rhombohedral ordered In0.5Ga0.5As0.25Sb0.75 in R-3m, on the lattice of In2Ga2PSb3
functional: optPBE-vdW
remark: doubtful
mean density of states in a window of roughly ±0.2 eV centred on EF: 0.579 states/eV per atom

Nb2WCo4Ag in Pmmm, +3% uniaxial strain along [100]
functional: DFT-r2SCAN
a: 3.840 Å
unit cell dimension b: 3.785 Å
c: 7.427 Å
mass density: 10.97 g/cm³
⟨dNN⟩: 2.581 Å
shortest center-to-vertex distance in the Co coordination polyhedron: 2.518 Å

Sr4SeTe3 in Cmmm
functional: DFT-PBEsol
elastic Debye temperature θD: 221.5 K

monoclinic ordered In0.1Ga0.1Al0.8As0.4P0.6 in Pm, +1.5% biaxial strain in the (001) plane
functional: PET-OMAD-S (machine-learned potential)
strain energy per atom: 4.832 meV atom⁻¹
average in-plane stress (tensile positive): 2.305 GPa

orthorhombic Ti3PbO in Cmcm
functional: SevenNet-0 (machine-learned potential)
remark: doubtful: it relaxed to a cell whose proportions differ from the given one's by over 8%
E_form: -1.07 eV atom⁻¹

tetragonal K3MnCl5 in I4/mcm, spins ferromagnetic
functional: DFT-PBEsol
largest on-site spin moment: 4.196 Bohr magnetons

monoclinic AuCrS2 in P2/c
functional: DFT-r2SCAN
remark: not the ground state
average volume per atom: 18.8 A^3/atom
experimental value: AuCrS2 (R3m): volume 18.78 Å³/atom (diffraction)

orthorhombic Mn2CoPb3 in Cmmm
functional: DFT-r2SCAN
mean density of states in a window of roughly ±0.2 eV centred on EF: 0.484 states/eV per atom
spin polarisation near the Fermi level: -11.46 %
largest on-site spin moment: 3.858 Bohr magnetons

rhombohedral ordered AlP0.5As0.5 in R3m, -2.4% biaxial strain in the (10-10) plane
functional: DFT-PBEsol
strain energy per atom: 12.55 meV atom⁻¹
average in-plane stress (tensile positive): -3.887 GPa

orthorhombic CoNiCu3 in Imm2, at 20 GPa
functional: DFT-r2SCAN
magnetic moment per atom: 0.42 μB per atom

cubic PdSe2, +3.6% shear strain between [110] and [001]
functional: DFT-r2SCAN
calculated band gap Eg: 0.00 eV
experimental value: unstrained PdSe2 (layered pentagonal, Pbca): band gap 0.49 eV (300 K, photoconductor spectral response)

monoclinic Ag3HfF7 in Cm
functional: DFT-PBEsol
remark: without LO-TO splitting
highest-frequency Γ mode without LO–TO splitting: 553 1/cm

tetragonal Mn2Cu9Sb in P4/mmm, at 1.5 GPa
functional: DFT-PBEsol
average volume per atom: 12.6 A^3/atom

trigonal NbW3SSe7 in P3m1, at 1.5 GPa
functional: LAK
calculated band gap Eg: 0.00 eV

monoclinic C7H4BrNS in P21
functional: r²SCAN+D3(BJ)
average volume per atom: 12.5 A^3/atom

rhombohedral Pb3Zn2STe4 in R3m, at 3 GPa
functional: optPBE-vdW
average volume per atom: 28.0 A^3/atom

cubic HfMnAuRh in F-43m
functional: DFT-PBEsol
mean density of states in a window of roughly ±0.2 eV centred on EF: 0.726 states/eV per atom
⟨vF⟩: 5.173 10⁵ m/s
spin polarisation near the Fermi level: -22.37 %
elastic stiffness coefficient c11: 163.7 GPa
elastic stiffness coefficient c12: 172.7 GPa
elastic stiffness coefficient c44: 63.26 GPa

tetragonal Y2NbVO8 in I-4m2
functional: DFT-HSE06
a: 7.178 Å
c: 6.461 Å
mass density: 4.485 g/cm³
⟨dNN⟩: 1.854 Å
shortest center-to-vertex distance in the Nb coordination polyhedron: 1.829 Å
maximum distance from Nb to its first-shell neighbors: 1.829 Å

Mg2Y2Pt3 in R-3m
functional: PET-OMat-S (machine-learned potential)
elastic stiffness coefficient c44: 25.27 GPa
VRH Poisson's ratio: 0.368
polycrystalline P-wave velocity: 3.615 km s⁻¹
aggregate shear-wave velocity VS: 1.651 km s⁻¹
elastic Debye temperature θD: 200.4 K

rhombohedral ZrTa2SiC4 in R3m
functional: DFT-PBEsol
average volume per atom: 10.8 A^3/atom

CaCd2AsSb in P3m1
functional: DFT-r2SCAN
incompressibility: 49 GPa

trigonal CoNi3Sn2 in P-3m1
functional: DFT-r2SCAN
calculated band gap Eg: 0.00 eV

tetragonal Mo2Ag2CuAl3 in P4mm
functional: PET-OMat-S (machine-learned potential)
E_form: 0.12 eV atom⁻¹

orthorhombic Sr4PdAu3 in Pmm2, -0.75% uniaxial strain along [001]
functional: DFT-PBEsol
remark: doubtful
mean density of states in a window of roughly ±0.2 eV centred on EF: 0.478 states/eV per atom